Calculated properties

At the PBEsol+D3 level, Al2GaInSb4 [P-4m2, no. 115] (at 3 GPa) shows a cell volume per atom of 28.7 Å³ per atom.
At the rVV10 level, Ga2Tl2S3Te [P3m1, no. 156] (at 1.5 GPa) shows a cell volume per atom of 26.9 Å³ per atom.
According to PET-MAD-S 1.6 (machine-learned potential), V7Cr [I4/mmm] has a cell volume per atom of 13.1 Å³ per atom.
According to r2SCAN, NbLi3O4 [I4/mmm, no. 139] (at 3 GPa) has a cell volume per atom of 8.6 Å³ per atom. Measurements on NbLi3O4 (C2/m) at ambient pressure find a volume of 9.48 Å³/atom (300 K, diffraction).
According to TM, Al3CuPtRu [I4/mmm, no. 139] has a cell volume per atom of 13.2 Å³ per atom.
According to PBEsol, Ga5PAsSb3 [R3m, no. 160] (+1% uniaxial strain along [11-20]) has a cell volume per atom of 25.7 Å³ per atom.
According to SevenNet-0 (machine-learned potential), ordered BaSe0.25Te0.75 [Cmmm, no. 65] (+0.8% biaxial strain in the (001) plane) has a cell volume per atom of 41.6 Å³ per atom.
At the MACE-MPA-0+D3(BJ) (machine-learned potential) level, ZrSn2S4Se2 [P3m1, no. 156] shows a cell volume per atom of 23.1 Å³ per atom.